Calculated properties

Bi2RuFeO6 (bismuth ruthenium iron oxide) (space group R3, rhombohedral), -3% equibiaxial strain in (11-20), other strain components zero
functional: PBEsol
mean NN distance: 2.021 Å
shortest Bi–X distance (X in the first shell): 2.331 Å
largest Bi–ligand distance in the first coordination shell: 2.435 Å

InGaO3 (space group R-3), -2% biaxial strain in the (0001) plane
functional: SevenNet-l3i5+D3(BJ) (machine-learned potential)
cell volume per atom: 11.2 Å³ per atom
experimental value: unstrained InGaO3 (P63/mmc): volume = 11.42 Å³/atom (diffraction)

AlVO4 (space group Cmmm)
functional: HSE06
calculated band gap Eg: 1.48 eV

CdGa2SnO6 (cadmium gallium tin oxide) (space group P-3m1, trigonal), -2% equibiaxial strain in (0001)
functional: CHGNet 0.3.0+D3(BJ) (machine-learned potential)
E(ε) − E(0): 6.437 meV per atom
average of the two in-plane principal stresses (tension taken as positive): -4.071 GPa